DFT-r2SCAN gives ZnGeN2 (I-42d) a calculated smallest valence-to-conduction band separation at the same k-point of 2.04 eV. When ZnGeN2 (Pna21) is measured, the band gap is 3.2 eV. HSE06+D3 gives Hg2ZnTe3 (Cc, #9) a calculated smallest valence-to-conduction band separation at the same k-point of 0.77 eV, a calculated electronic band gap Eg with SOC included of 0.48 eV, a ρ of 7.51 g cm⁻³ and a signed distance to the hull of all other phases (positive above) of 3 meV atom⁻¹. DFT-HSE06 predicts that α-quartz-type gallium(III) arsenate has a calculated smallest valence-to-conduction band separation at the same k-point of 5.49 eV and a calculated electronic band gap Eg with SOC included of 5.42 eV. DFT-HSE06 predicts that RbIO3 (R3m) has a calculated smallest valence-to-conduction band separation at the same k-point of 3.97 eV and a calculated electronic band gap Eg with SOC included of 3.74 eV. When it is measured, the band gap is 4.0 eV (powder) and the optical gap is 4.0 eV (at an unstated temperature). DFT-HSE06 predicts that Lu6PtCl10 (P-1) has a calculated smallest valence-to-conduction band separation at the same k-point of 1.59 eV and a calculated electronic band gap Eg with SOC included of 1.39 eV. r2SCAN+U gives Ca2VWO6 (P21/c) a calculated smallest valence-to-conduction band separation at the same k-point of 0.94 eV. DFT-HSE06 gives AlSi4C4N (P3m1, #156) a calculated smallest valence-to-conduction band separation at the same k-point of 3.83 eV. DFT-HSE06 gives wolframite-type magnesium molybdate a calculated smallest valence-to-conduction band separation at the same k-point of 3.95 eV. In the lab, MgMoO4 (C2/m) shows a band gap of 4.97 eV (single crystal, optical absorption edge). DFT-HSE06 predicts that Ba4C7 (P212121, #19) has a calculated smallest valence-to-conduction band separation at the same k-point of 1.83 eV. DFT-HSE06 gives indium antimonate (InSbO4) (P2/c, #13) a calculated smallest valence-to-conduction band separation at the same k-point of 3.02 eV and a calculated electronic band gap Eg with SOC included of 2.95 eV. HSEsol predicts that KCu3Ni3Sc(P2O7)4 (P2, #3) has a calculated smallest valence-to-conduction band separation at the same k-point of 3.50 eV, a ρ of 4.03 g cm⁻³ and a signed distance to the hull of all other phases (positive above) of 43 meV atom⁻¹. DFT-HSE06 predicts that La2CuScO6 (P21/c, #14) has a calculated smallest valence-to-conduction band separation at the same k-point of 2.74 eV. DFT-HSE06 gives GeB2O4 (Pbcn, #60) a calculated smallest valence-to-conduction band separation at the same k-point of 4.30 eV. r2SCAN+D4 gives AsPSe3 (P21/c, #14) a calculated smallest valence-to-conduction band separation at the same k-point of 1.42 eV. DFT-HSE06 predicts that Tl3InZr2O10 (P-1) has a calculated smallest valence-to-conduction band separation at the same k-point of 2.32 eV and a calculated electronic band gap Eg with SOC included of 2.33 eV. DFT-HSE06 gives ScRu2Sb (Fm-3m) a calculated smallest valence-to-conduction band separation at the same k-point of 0.25 eV and a calculated electronic band gap Eg with SOC included of 0.14 eV.